First-principles data

Formula	Space group	System	Functional	Remark	Volume [Å³/atom]	observed
SrSc2HfO6	P4/mmm	-	GGA-PBE	-	12.8	-
Cu1 S4 V2	Fd3̄m, #227	-1% biaxial strain in the (110) plane	MACE-MPA-0 (machine-learned potential)	-	17.0	-
Al1 In2 O6 Sc1	R3, #146	-4.5% uniaxial strain along [0001]	GGA-PBE	-	11.4	-
Cu3 Mg1 O4	Cm, #8	-	GGA-PBE	-	11.8	-
Ag1 Ba1 Na1 Se4 Sn1	C2, #5	-	GGA-PBE	-	29.9	-
Al1 Ga1 O3	Imma, #74	-	optB88-vdW	-	9.3	-
Ag1 In2 Sr1	P4/mmm, #123	-	PET-OMat-S (machine-learned potential)	-	26.5	-
zinc-blende Si₀.₅Ge₀.₅	-	-	SCAN	-	21.3	-
Co1 Nb3	Pm3̄n, #223	-	GGA-PBEsol	-	15.7	-
L12 ScIn₃	-	-	AM05	-	22.1	volume 22.18 Å³/atom (diffraction)
Fe2 O12 S3	R3̄, #148	-1% biaxial strain in the (0001) plane	MACE-MPA-0 (machine-learned potential)	-	13.5	unstrained Fe2 O12 S3 (R-3): volume 12.75 Å³/atom (diffraction)
C4 Si2 Ta1 W1	P3m1, #156	-0.8% biaxial strain in the (0001) plane	GGA-PBE	-	11.9	-
Co1 Fe1 Mn2	Immm, #71	-	MEAM (force field)	-	11.8	-
orthorhombic CrVO₄	Cmcm, #63	+2.4% biaxial strain in the (010) plane	PET-OMat-S (machine-learned potential)	not the ground state	12.6	unstrained CrVO4 (Cmcm): volume 11.38 Å³/atom (diffraction)
K3 Mn2 O6 Y1	Pnnm, #58	-	PBE+U	-	19.5	-
Hg2 S2 Se1 Zn1	Cm, #8	-	PET-MAD-S 1.6 (machine-learned potential)	-	24.8	-
O2 Si1	P6₂22, #180	+1% uniaxial strain along [0001]	BKS (force field)	-	13.8	unstrained O2 Si1 (P6222): volume 13.23 Å³/atom (diffraction)
Pd1 Si1	P4/nmm, #129	-	r²SCAN	-	14.2	Pd1 Si1 (Pnma): volume 14.65 Å³/atom (diffraction)
cinnabar-type HgO	-	-	DFT-LDA	-	14.3	HgO (Imm2): volume 16.13 Å³/atom (diffraction)
Li3 Pt1	Fm3̄m, #225	-	PET-MAD-S 1.6 (machine-learned potential)	-	13.7	-
SiCO4	C2	-	GGA-PBE	-	11.0	-
As1 In1 N1 Sb1	R3m, #160	-	GGA-PBEsol	-	24.4	-
hexagonal MoP	-	-	optB88-vdW	-	14.8	volume 14.35 Å³/atom (diffraction)
ordered Ge₀.₂₅Si₀.₇₅C	P3m1, #156	-0.75% biaxial strain in the (0001) plane	GGA-PBEsol	-	10.6	-